PBEsol gives VW$_{2}$S$_{4}$ (space group C2/m) a magnetic moment per atom of 0.04 μB/atom.
rigid-ion Morse (force field) predicts that thortveitite-type Sc$_{2}$Si$_{2}$O$_{7}$ (under biaxial strain of -1.2% in the (001) plane) has a V/N of 11.5 Å³ per atom. As measured, unstrained Sc2Si2O7 (C2/m) has a volume of 11.47 Å³/atom (diffraction).
revTPSS gives Sc$_{2}$CoRu$_{2}$Ir (space group C2/m) an electronic DOS in a window of about ±0.4 eV centered on the Fermi energy of 0.933 states/eV per atom, a spin polarization P close to the Fermi level of -13.78 % and a largest atomic spin magnetic moment of 0.971 Bohr magnetons.
EAM (force field) gives TiPt2Cu (space group I4/mmm) an elastic stiffness c44 of 86.45 GPa, a Poisson's ratio from the Hill-averaged bulk and shear moduli of 0.370, a speed of sound (longitudinal, polycrystalline) of 4.445 km/s, a v$_{t}$ (polycrystal) of 2.016 km/s and a Debye temperature from elastic constants of 278.2 K.
r²SCAN predicts that Si3Ge2Sn (space group P3m1) (-1.6% uniaxial strain along [0001]) has a calculated minimum direct energy gap of 0.154 eV.
OFR2 predicts that V$_{2}$Nb$_{2}$CN$_{3}$ (space group P4mm) has an electronic DOS in a window of about ±0.2 eV centered on the Fermi energy of 0.729 states/eV per atom.
PBEsol gives VP (space group Pnma) a volumetric mass density of 5.271 g/cm^3, a mean nearest-neighbour (NN) spacing of 2.328 Å, a cell parameter a of 5.465 Å, a cell length b of 3.090 Å, a c of 6.112 Å and an avg. NN distance at the V site (6 neighbors) of 2.409 Å. As measured, VP (P63/mmc) has a density of 5 g/cm³ (X-ray).
HISS predicts that KYS$_{2}$ (space group P$\bar{3}$m1) (same cell size and shape as KBiS$_{2}$) has a calculated bandgap energy of 4.03 eV. In experiments on KYS2 (R-3m), the band gap is 4.01 eV (doped, band edge in photoluminescence excitation).
r²SCAN gives GaAl$_{2}$N$_{3}$ (space group Imm2) a distance from nitrogen to the furthest atom in its first coordination sphere of 1.957 Å.
PBEsol gives MnGa (space group Cmcm) a lowest zone-centre optic mode frequency (negative when imaginary) of 71.63 1/cm.
HSE06 predicts that C40 CrSi$_{2}$ (under biaxial strain of -1% in the (0001) plane) has a lowest zone-centre optic mode frequency (negative when imaginary) of 223.2 1/cm.
PET-OMAD-S (machine-learned potential) gives Li$_{2}$BaGeSe$_{2}$S$_{2}$ (space group Fmm2) (same cell size and shape as Li$_{2}$PbGeSe$_{2}$S$_{2}$) (remark: without LO-TO splitting) a highest phonon wavenumber at q = 0 (without LO–TO splitting) of 392 1/cm.
PBEsol+D3(BJ) gives zinc blende BAs a V/N of 13.3 Å³ per atom. Measurements on it find a volume of 13.63 Å³/atom (diffraction).
r²SCAN predicts that TaNbSb2 (space group Pmm2) has a V/N of 21.2 Å³ per atom.
PBEsol+D3(BJ) predicts that KAlGeO$_{4}$ (space group I$\bar{4}$) has an average electron effective mass of 0.48 m_e.
r²SCAN gives PbGeP$_{2}$ (space group I$\bar{4}$2d) (remark: without LO-TO splitting) a highest phonon wavenumber at q = 0 (without LO–TO splitting) of 376 1/cm.
PBEsol gives Ca$_{2}$AsP$_{3}$N$_{8}$ (space group P1) an average electron effective mass of 0.98 m_e.
PBEsol predicts that ordered Mg$_{0.25}$Hg$_{0.5}$Zn$_{0.25}$Se$_{0.25}$Te$_{0.75}$ (space group Cm) has a v$_{t}$ (polycrystal) of 1.534 km/s and a Debye temperature from elastic constants of 163.7 K.
r²SCAN predicts that lautite (CuAsS) (space group Pnma) has a lowest zone-centre optic mode frequency (negative when imaginary) of 44.61 1/cm, an average lattice thermal conductivity at 300 K of 8.556 W m⁻¹ K⁻¹ and an average lattice thermal conductivity of the isotopically pure crystal at 300 K of 8.597 W m⁻¹ K⁻¹.
MACE-MPA-0 (machine-learned potential) predicts that Ge6SiO8 (space group F-43m) has a G$_{VRH}$ of 21.54 GPa, a Young's modulus E in the Hill approximation of 56.42 GPa, an elastic stiffness c11 of 66.62 GPa, an elastic stiffness c12 of 40.81 GPa, an elastic stiffness c44 of 30.36 GPa and a Poisson's ratio from the Hill-averaged bulk and shear moduli of 0.310.
HISS gives Sc2CF2 (space group R-3m) (+2.25% biaxial strain in the (0001) plane, other dimensions held) a calculated minimum direct energy gap of 2.963 eV.
HSE06 gives TiMoNiAl (space group F$\bar{4}$3m) (remark: without LO-TO splitting) a highest phonon wavenumber at q = 0 (without LO–TO splitting) of 322 1/cm.
optB86b-vdW predicts that ordered AlP$_{0.4}$As$_{0.6}$ (space group I$\bar{4}$m2) has a calculated minimum direct energy gap of 1.554 eV.
PBEsol predicts that Mg$_{3}$Hf$_{2}$ZrO$_{9}$ (space group Cmmm) (remark: without LO-TO splitting) has a highest phonon wavenumber at q = 0 (without LO–TO splitting) of 884 1/cm.
HSE06 predicts that ordered In$_{0.6}$Al$_{0.4}$As$_{0.8}$Sb$_{0.2}$ (space group R3m) has a lowest zone-centre optic mode frequency (negative when imaginary) of 30.69 1/cm.
PBEsol gives VCoGe (space group F-43m) an average electron effective mass of 0.38 m_e.
SevenNet-l3i5 (machine-learned potential) predicts that Mg$_{2}$Sn$_{2}$GeO$_{8}$ (space group C2) has a K$_{0}$ of 122 GPa.
PBEsol gives Ba$_{2}$Ni$_{3}$S$_{5}$ (space group Cmmm) a magnetic moment per atom of 0.08 μB/atom.
PBEsol gives InGa$_{2}$N$_{3}$ (space group Imm2) (at 2.5 GPa) a distance from nitrogen to the furthest atom in its first coordination sphere of 2.143 Å and a volume change of -1.415 %.
PBEsol predicts that YAlO2S (space group P4mm) has an average electron effective mass of 0.44 m_e.
r²SCAN gives Hf5GaN4 (space group I4/m) (at 6 GPa) a cell parameter a of 7.373 Å, a c of 4.700 Å, a volumetric mass density of 13.23 g/cm^3, a mean nearest-neighbour (NN) spacing of 2.233 Å and an avg. NN distance at the Ga site (6 neighbors) of 2.446 Å.
PET-MAD-S 1.6+D3(BJ) (machine-learned potential) predicts that NaAg$_{4}$Cl$_{5}$ (space group I4/mmm) has an elastic stiffness c44 of 2.57 GPa, a Poisson's ratio from the Hill-averaged bulk and shear moduli of 0.422, a speed of sound (longitudinal, polycrystalline) of 3.300 km/s, a v$_{t}$ (polycrystal) of 1.212 km/s and a Debye temperature from elastic constants of 148.3 K.